Simulation summary

DFT-HSE06 run on orthorhombic Al5Sb3Se3 (space group Pmm2, #25), +0.8% uniaxial deformation along [010] finished: calculated Eg^dir = 1.452 eV, hole effective mass (harmonic mean over directions) = 0.282 m_e, energy relative to the unstrained structure = 0.391 meV/atom, tension-positive uniaxial stress = 0.575 GPa
DFT-HSE06 run on RbGeCl3 (space group Cmcm) finished: calculated Eg^dir = 3.509 eV, structural energy difference relative to the R-3 form = 57.23 meV/atom [experiment: RbGeCl3 (P21/m): optical gap 3.9 eV (powder, UV-visible absorption edge)]
DFT-HSE06 run on monoclinic MgCu2SiSSe3 (space group Cm, #8), biaxially strained by -0.8% in the (001) plane finished: calculated Eg^dir = 2.244 eV, hole effective mass (harmonic mean over directions) = 0.508 m_e, energy relative to the unstrained structure = 0.687 meV/atom, mean biaxial stress (tension positive) = -0.655 GPa
r2SCANh run on rhombohedral ordered HgSe0.8Te0.2 (space group R3m, #160), biaxially strained by +3% in the (0001) plane finished: calculated Eg^dir = 0.184 eV
DFT-PBEsol run on tetragonal Cs2SnCl4I2 (space group I4/mmm, #139) finished: calculated Eg^dir = 1.163 eV
r2SCAN-L run on triclinic C4H4GaI3N2 (space group P-1, #2), pressure: 2 GPa finished: calculated Eg^dir = 2.265 eV
r2SCAN+D3(BJ)-ATM run on monoclinic C5H5BO4 (space group P21/c, #14), biaxially strained by -2.4% in the (001) plane finished: calculated Eg^dir = 2.744 eV
r2SCANh run on rhombohedral ordered In0.6Al0.4As0.4Sb0.6 (space group R3m, #160), biaxially strained by -3% in the (0001) plane finished: calculated Eg^dir = 0.251 eV
HSEsol run on rhombohedral Mg3La2O6 (magnesium lanthanum oxide) (space group R3m, #160) finished: calculated Eg^dir = 2.302 eV, hole effective mass (harmonic mean over directions) = 2.461 m_e
WC run on orthorhombic Al8N2P4SbAs (space group Fmm2, #42) finished: calculated Eg^dir = 0.259 eV
B3PW91 run on orthorhombic LaSO (space group Cmce, #64), shear strain of +3.6% between the [100] and [001] directions finished: calculated Eg^dir = 3.602 eV, energy relative to the unstrained structure = 2.349 meV/atom, shear stress = 1.064 GPa
MN12-SX run on Al4ZrGeS10 (space group Amm2), -0.5% biaxial strain in the (100) plane finished: calculated Eg^dir = 1.383 eV
evGW0@r2SCAN run on NbOBr2I (space group C2) finished: calculated Eg^dir = 2.901 eV
DFT-HSE06 run on tetragonal Mg2SnTe4 (magnesium tin telluride) (space group I-42m, #121) finished: calculated Eg^dir = 2.122 eV, G_VRH = 10.36 GPa, Hill-averaged Young's modulus = 26.57 GPa, C11 = 28.37 GPa, C12 = 11.46 GPa, C13 = 18.95 GPa
DFT-HSE06 run on Zn3In2Se6 (space group R3), +2.25% uniaxial strain along [11-20] finished: calculated Eg^dir = 1.873 eV, hole effective mass (harmonic mean over directions) = 0.407 m_e, energy relative to the unstrained structure = 2.193 meV/atom, tension-positive uniaxial stress = 1.257 GPa
r2SCAN+rVV10 run on rhombohedral ordered Ge0.5Si0.5C (space group R3m, #160) finished: calculated Eg^dir = 2.341 eV
rVV10 run on orthorhombic PbH3BrClF (space group Pnma, #62), pressure: 4 GPa finished: calculated Eg^dir = 1.762 eV
vdW-DF-cx run on triclinic C9H3BCl4F2N2 (space group P-1, #2) finished: calculated Eg^dir = 1.431 eV
HSEsol run on monoclinic lead tetragermanate (PbGe4O9) (space group C2, #5), +1.2% uniaxial deformation along [100] finished: calculated Eg^dir = 5.312 eV
DFT-HSE06 run on Li5NBr2 (space group Immm), +1.5% biaxial strain in the (001) plane finished: calculated Eg^dir = 3.436 eV, energy relative to the unstrained structure = 1.529 meV/atom, mean biaxial stress (tension positive) = 1.038 GPa
RS-DDH run on triclinic TeSe3O (space group P1, #1), pressure: 4 GPa finished: calculated Eg^dir = 1.383 eV
DFT-r2SCAN run on monoclinic tantalum pentoxide (Ta2O5) (space group C2/m, #12), under uniaxial strain of +2.4% in the [100] direction, other dimensions fixed finished: calculated Eg^dir = 3.656 eV [experiment: unstrained Ta2O5 (Amm2): band gap 4.0 eV (powder, diffuse reflectance)]
r2SCAN+D3(BJ) run on orthorhombic carbon ditelluride (CTe2) (space group Pnma, #62) finished: calculated Eg^dir = 1.165 eV
RS-DDH run on C12H12N2Te2 (space group P-1), at 1 GPa finished: calculated Eg^dir = 2.889 eV